DFT results

compound	space group	system	measured	theory	remark	result
Na3AuO2	No. 136	-	-	SOGGA	doubtful: it includes the strain energy of another functional's geometry	formation energy -1.0 eV per atom
TiTa5Al2C4	No. 156	Hf dopant on a Ti site, 1 out of 4	-	r2SCAN-L	doubtful: it includes the strain energy of another functional's geometry	substitution energy 0.2 eV
HfIrCoAl	F-43m	(110) surface, 8.7 Å film	-	hybrid DFT (HSE06)	doubtful	work function 4.2 eV
ZnV2O6 (110) surface	No. 38	d_slab = 5.6 Å	bulk ZnV2O6 (C2/m): smallest direct gap 2.6 eV (powder, diffuse reflectance)	HISS	-	calculated smallest direct gap 4.242 eV
ScZrPd6	No. 123	Ti dopant on a Zr site, 1 out of 4	-	DFT (r2SCAN)	-	substitution energy 0.9 eV
2H delafossite YCuO2	-	-	a = 3.522, c = 11.42 Å (powder)	DFT (r2SCAN)	-	lattice constant a 3.532 Å; lattice constant c 11.37 Å
ordered Ta2.5Nb0.5In	No. 139	-	-	DFT-PBEsol	-	bulk modulus 167 GPa
Ba3Au (110) surface	No. 63	d_slab = 4.2 Å	-	DFT (r2SCAN)	-	mean distance to the nearest neighbour 3.376 Å; distance between the film's outermost nuclei 3.846 Å; shortest distance between two atoms 3.221 Å
Sn3O4	No. 14	freestanding sheet, 2-layer	-	r2SCAN+D3(BJ)	-	cleavage energy 0.4 J/m²
WAlO4 (110) surface	No. 12	d_slab = 4.8 Å	-	HSE03	-	calculated band gap 1.9 eV
ScAgZn4	No. 186	-	-	HSE03	doubtful	energy of mixing from ScZn2 and AgZn2 in the P63/mmc structure -2.027 meV/atom
LaTi3O7	P21/m	Cl substituting for O (site 5 of 7), 1 in 28	-	r2SCAN+D3(BJ)	doubtful: a missing or small moment may come from starting with too little spin, or none	substitution energy 4.1 eV
NbWMo2	No. 71	-	-	MS-B86bl	-	density of states within about 0.2 eV of the Fermi level 0.438 states/eV per atom; mean Fermi velocity 7.677 10⁵ m/s
ZrWMo2S8	P3m1	neutral Mo vacancy (site 1 of 2), 36-atom cell	-	optB88-vdW	doubtful: the cells may differ in a second way, such as a distortion that only some of them made, so their differences needn't come from the stated change	density of states within about 0.4 eV of the Fermi level 0.186 states/eV per atom
Ti2Ni-type Hf2Rh	-	neutral missing Rh atom, rhodium-rich, 24 atoms/cell	-	hybrid DFT (HSE06)	doubtful: it includes the strain energy of another functional's geometry	formation energy 3.6 eV
Sc6IrCo5 (010) surface	No. 65	d_slab = 6.6 Å	-	hybrid DFT (HSE06)	-	calculated band gap 0.0 eV
ZnTeMoO6	No. 18	-	-	r2SCAN+D3(BJ)	-	formation energy -1.7 eV per atom
ordered Cd0.5Hg0.5Te	No. 6	neutral missing Cd atom (site 1 of 3), supercell size: 24 atoms	-	hybrid DFT (HSE06)	-	calculated widest gap near the Fermi level 0.671 eV; calculated gap between filled and empty levels 0.000 eV
Hf2TaMoSi2 (110) surface	No. 26	d_slab = 9.7 Å	-	r2SCAN+D3(BJ)-ATM+SOC	-	density of states within about 0.2 eV of the Fermi level 0.588 states/eV per atom
Cu2Ga2SeTe3	No. 5	Pb dopant on a Ga site, 1 out of 8	-	DFT (r2SCAN)	-	lattice constant a 13.34 Å; lattice constant b 5.969 Å; lattice constant c 5.968 Å; mean distance from the doped site to its 4 nearest neighbours 2.922 Å; change in volume per atom 2.674 %
Cd4La3GdPd8	No. 166	-	-	DFT-PBEsol	-	density 9.313 g/cm³; mean distance to the nearest neighbour 2.790 Å; lattice constant a 9.228 Å; lattice constant c 13.60 Å; mean distance from La to its 14 nearest neighbours 3.257 Å; mean distance from Gd to its 14 nearest neighbours 3.227 Å
FeCoPd2 (100) surface	No. 139	d_slab = 7.5 Å	-	DFT-PBEsol	-	work function 4.8 eV
CoVS3	P21/m	(100) surface, 17.5 Å film	-	GAM	doubtful: the average over energy may be far from the value at the Fermi level itself, and can even change the other way	density of states within about 0.2 eV of the Fermi level 0.685 states/eV per atom
TiMo5Al2	P-4m2	neutral Ti vacancy, 32-atom cell	-	DFT (r2SCAN)	-	mean outward shift of the defect site's first shell of neighbours -0.005 Å; largest shift of a host atom 0.084 Å
MgTe (100) surface	No. 136	d_slab = 3.9 Å	-	hybrid DFT (HSE06)	-	ionization energy 6.3 eV
HfTiGe	No. 157	-	-	DFT (r2SCAN)	-	density of states within about 0.4 eV of the Fermi level 0.568 states/eV per atom
PbSb2O6-type MnSb2O6 (11-20) surface	-	d_slab = 7.8 Å	MnSb2O6 (P321): band gap 1.78 eV (nanostructure, photoacoustic spectroscopy)	DFT (r2SCAN)	-	calculated band gap 0.2 eV
Ba3Cr2S6	No. 167	Cs dopant on a Ba site, 1 out of 12	-	DFT-PBEsol	not the ground state	calculated widest gap near the Fermi level 0.488 eV; calculated gap between filled and empty levels 0.000 eV
TaMnFeSn	No. 216	-	-	r2SCAN+rVV10	doubtful	electron effective mass 1.51 electron masses
Co3Ni4Cu	No. 10	-	-	DFT (r2SCAN)	-	lattice constant a 4.264 Å; lattice constant b 4.944 Å; lattice constant c 4.314 Å
Ti2TaWCo8Ni4	Fmm2	-	-	DFT-PBEsol	-	volume 11 Å³ per atom
Fe3Co4NiB4	No. 8	Ru dopant on a Fe site (next to 4 B, 5 Co, 3 Fe and 3 Ni), 1 out of 9	-	DFT (LDA)	-	density of states within about 0.4 eV of the Fermi level 0.973 states/eV per atom; spin polarisation near the Fermi level -37.66 %; net spin moment of the cell 27.2 μB; largest spin moment on one atom 2.049 μB